First-principles data

formula & space group & case & theory & remark & result & observed \\
\hline
ZnGa$_{2}$GeN$_{4}$ & Pmn2$_{1}$ & - & HSE06 hybrid DFT & - & calculated band gap 3.27 eV & ZnGa2GeN4 (alloy, P63mc): band gap = 3.02 eV \\
LaRh3 & R-3m & - & r2SCAN meta-GGA & - & cell volume per atom 18.1 A^3/atom & volume = 18.06 Å³/atom (diffraction) \\
chalcopyrite lithium indium telluride & - & - & r²SCAN+rVV10 & - & minimum swap energy ΔE$_{swap}$ over pairs of unlike atoms 0.93 eV & - \\
AgScSe$_{2}$(10$\bar{1}$1) surface & P$\bar{3}$m1 & - & r2SCAN meta-GGA & - & surface energy σ 0.40 J/m² & - \\
pyrochlore Y2Ti2O7 & Fd-3m & - & DD-RSH-CAM with spin-orbit coupling & - & calculated band gap 5.66 eV & - \\
BaZnOSe & P6$_{3}$mc & - & r2SCAN meta-GGA & - & calculated band gap 2.52 eV & - \\
Si3As4 & P-43m & - & DD-r²SCANH with spin-orbit coupling & - & calculated band gap 0.93 eV & - \\
epsilon-silver vanadium oxide & C2/m & - & r2SCAN meta-GGA & - & cell volume per atom 12.0 A^3/atom & volume = 12.13 Å³/atom (diffraction) \\
MgZn$_{2}$Te$_{3}$ & Cc & - & r2SCAN meta-GGA & - & cell volume per atom 30.3 A^3/atom & - \\
Y6GaSe3S2 & C2/m & - & r²SCAN+rVV10 & - & cell volume per atom 23.2 A^3/atom & - \\
L12 MnNi3 & Pm-3m & interstitial O & r2SCAN meta-GGA & - & binding energy E$_{b}$ of one inserted O atom 0.59 eV; volume occupied by a single inserted O atom 9.5 Å3; change in total magnetic moment of the cell on adding one O atom 2.4 Bohr magnetons & - \\
BaYCuSe$_{3}$ & Cmcm & - & derived from HSE06, and from the study of doping limits (r²SCAN, against HSE06's band edges) & - & Fermi energy range ΔE$_{F}$ between the two doping limits 1.78 eV & - \\
Na$_{2}$Ni$_{3}$O$_{5}$ & P$\bar{1}$ & - & r²SCAN+U+rVV10 & - & calculated density 5.29 g/cm³; energy above the lowest-energy combination of other phases 10 meV per atom & - \\
Ga4GeSb2Se & I-42m & start: r²SCAN & G0W0 from r²SCAN & - & smallest vertical quasi-particle gap at the G₀W₀ level with an r²SCAN reference 0.83 eV; offset of the smallest direct gap above the band gap in G0W0 starting from r2SCAN 0.00 eV & - \\
Pd$_{2}$Te & Cmc2$_{1}$ & - & r2SCAN meta-GGA & - & calculated density 10.14 g/cm³; energy above the lowest-energy combination of other phases 63 meV per atom; atomisation energy per atom 3.77 eV atom⁻¹; density of states at the Fermi level 0.48 per eV per atom & - \\
Zr$_{2}$GeTe(0001) surface & P6$_{3}$/mmc & - & r2SCAN meta-GGA & - & WF 4.55 eV & - \\
BaTi$_{4}$O$_{6}$ & P4/mmm & neutral missing oxygen atom, O-rich chemical potentials & r2SCAN meta-GGA & - & formation energy 5.69 eV & - \\
Ag$_{2}$SiP$_{2}$ & I$\bar{4}$2d & - & r2SCAN meta-GGA & - & formation energy -0.12 eV atom⁻¹ & - \\
ZrNb$_{2}$Fe$_{9}$ & R$\bar{3}$m & - & r2SCAN meta-GGA & - & calculated density 7.92 g/cm³; energy above the lowest-energy combination of other phases 31 meV per atom; atomisation energy per atom 5.08 eV atom⁻¹; density of states at the Fermi level 0.65 per eV per atom & - \\
Ni6ZnSb & P-6m2 & - & r2SCAN meta-GGA & the magnetic order is undecided & highest magnetic moment on any atom 0.32 Bohr magnetons; saturation magnetization 0.00 T; absolute DOS spin polarization at E$_{F}$ 0.00 %; ferromagnetic stabilization energy relative to the lowest competing magnetic order -4 meV per magnetic atom & - \\
Ag5Al & P-62m & - & r2SCAN meta-GGA & - & calculated band gap 0.00 eV & - \\
Y$_{5}$Ni$_{2}$Te$_{2}$(010) surface & Cmcm & NM calculation & r2SCAN meta-GGA & - & WF 2.71 eV & - \\
Ca$_{3}$SO$_{6}$ & R$\bar{3}$ & - & r2SCAN meta-GGA & - & calculated band gap 4.70 eV & - \\
AgCdInSe3 & C2221 & (110) surface, slab: large & the study of adsorption in HSE06+D4 (starting from r²SCAN+rVV10's structures) & at this coverage & energy change on hydrogen adsorption using the HSE06 hybrid functional with Grimme's D4 dispersion 1.57 eV & - \\